Calculated properties

formula & symmetry & system & theory & remark & result & observed \\
\hline
Se1 V3 & Pm$\bar{3}$n & with the lattice vectors of Nb$_3$Se & r²SCAN & without LO-TO splitting & highest optical phonon frequency at Γ 157 cm-1 & - \\
CdSe & R3m & - & HSE & - & atomic volume 29 Å3/atom & CdSe (P63mc): volume = 28.05 Å³/atom (diffraction) \\
Al1 As6 Ga5 & C222 & - & PET-OMat-S (machine-learned potential) & - & atomic volume 24 Å3/atom & - \\
ScZnGa2 & R-3m & - & MS2 & - & DOS near E$_F$ (about ±0.2 eV) 0.344 states/eV per atom; mean Fermi velocity ⟨v$_F$⟩ 6.058 10⁵ m/s & - \\
Ba3 Cd1 N2 O1 & P4/mmm & - & GGA-PBEsol & - & heat of formation -1.0 eV atom⁻¹ & - \\
Ag1 Pt1 Zr1 & I4mm & - & r²SCAN & - & lowest zone-centre optic mode frequency (negative when imaginary) 111.7 cm-1 & - \\
CsNaS & P-6m2 & - & PET-OMAD-S (machine-learned potential) & - & atomic volume 31 Å3/atom & CsNaS (P4/nmm): volume = 30.43 Å³/atom (diffraction) \\
Cs2 F6 Mo1 Na1 & Fm$\bar{3}$m & - & mBEEF & - & atomic volume 18 Å3/atom & - \\